Calculated properties

KNa2Au3P2 (R-3m) was studied in HLE17, where its electron effective mass equals 0.34 mₑ. Within DFT (r2SCAN), La₃ZnIn₂ (No. 123) (biaxially strained by +2.25% in the (001) plane) is found to have a lattice parameter a of 3.920 Å, a unit-cell edge length c of 11.71 Å, a density ρ of 6.571 g/cc, a mean distance to the closest neighbouring atom of 3.360 Å, a shortest center-to-vertex distance in the Zn coordination polyhedron of 3.275 Å and a maximum first-shell bond length around zinc of 3.275 Å. beta-TiBr3 (P63/mcm) (at 3 GPa) was studied in r²SCAN+rVV10 (remark: doubtful: the k-mesh, or the interpolation on it, may be too coarse), where its mean density of states in a window of roughly ±0.2 eV centred on EF equals 0.630 states/eV per atom, its near-EF spin polarization equals 52.11 % and its maximum atom-resolved spin moment equals 0.129 Bohr magnetons. TlPbBr3 (R3c) was studied in SevenNet-l3i5 (machine-learned potential), where its bulk modulus K equals 18 GPa. Within PBE0, Ba₂La₂NaAgS₆ (No. 38) is found to have a maximum zone-centre vibrational frequency of the computational cell of 308.1 1/cm. Sr₂BiTaO₆ (No. 148) was studied in SG4 (remark: doubtful), where its electron effective mass equals 0.77 mₑ. Hf₂TiSnC₄ (No. 156) was studied in DFT (PBEsol) (remark: doubtful), where its static relative permittivity equals 21.1. RhCu₂Al₂ (No. 8) (at the lattice parameters of AgCu₂Al₂) was studied in DFT (PBEsol), where its mean density of states in a window of roughly ±0.2 eV centred on EF equals 0.344 states/eV per atom, its unscreened plasma energy averaged over polarisation directions equals 4.719 eV and its product of resistivity and electron mean free path, averaged over directions equals 13.67 10⁻¹⁶ Ω m². Within DFT (r2SCAN), zinc-blende BeS (F-43m) is found to have a Poisson's ratio (Hill) of 0.213, a longitudinal sound velocity vl (polycrystalline) of 8.964 km/s, a transverse elastic wave velocity in the polycrystal of 5.413 km/s and an elastic-constant Debye temperature TD of 731.3 K. ordered Cs₀.₂₅Rb₀.₂₅K₀.₅CdAs (No. 12) was studied in PET-OMAD-S (machine-learned potential), where its volume equals 31.2 Å3/atom. LuScCu₂O₂S₂ (No. 99) was studied in hybrid DFT (HSE06), where its enthalpy of formation equals -2.10 eV/atom. Within MS2, CrAs₂ (No. 187) is found to have a volume of 16.6 Å3/atom. Within DFT (PBEsol), Hf3SnO8 (P2) is found to have a static relative permittivity of 20.0. In the lab, Hf3SnO8 (alloy, Pbcn) shows a static permittivity of 13 (dielectric measurement). Within hybrid DFT (HSE06), NiY₂SiO₆ (No. 148) is found to have a total magnetic moment per atom of 0.20 Bohr magnetons per atom. BiAlS₃ (No. 11) was studied in MACE-MPA-0 (machine-learned potential), where its lowest zone-center optical phonon frequency (negative if imaginary) equals 44.35 1/cm. RbK₂LaBr₆ (No. 146) was studied in N12 (remark: doubtful), where its hole conductivity effective mass (directional harmonic mean) equals 8.689 mₑ. wurtzite-derived Zn₂PN₃ was studied in vdW-DF3-opt1, where its volume equals 10.5 Å3/atom. ZrVGa (No. 139) (at the lattice parameters of ZrVSn) was studied in hybrid DFT (HSE06), where its lowest zone-center optical phonon frequency (negative if imaginary) equals 88.50 1/cm. Within DFT (PBEsol), SmIr₂Ge₂ (No. 139) is found to have a density ρ of 12.68 g/cc, a mean distance to the closest neighbouring atom of 2.600 Å, a lattice parameter a of 4.132 Å, a unit-cell edge length c of 10.44 Å and an average of the 5 shortest interatomic distances from the Ge site of 2.477 Å. ordered Al₀.₆Ga₀.₄P₀.₂As₀.₈ (No. 44) (under an applied pressure of 1 GPa) was studied in PET-OMAD-S (machine-learned potential) (remark: without LO-TO splitting), where its highest optical phonon frequency at Γ equals 419 1/cm. Within revTPSS, PtNi₅ (No. 187) (remark: doubtful: it includes the strain energy of another functional's geometry) is found to have an enthalpy of formation of 0.09 eV/atom. Within r²SCAN+rVV10, β-Lu₂Si₂O₇ (under an applied pressure of 4 GPa) is found to have a volume of 12.1 Å3/atom. In the lab, Lu2Si2O7 (C2/m) at ambient pressure shows a volume of 12.51 Å³/atom (293 K, diffraction). Ta₂AgF₁₂ (No. 2) was studied in r²SCAN+D3(BJ), where its enthalpy of formation equals -3.02 eV/atom. VAu (No. 129) (under an applied pressure of 16 GPa) was studied in hybrid DFT (HSE06), where its volume equals 14.3 Å3/atom.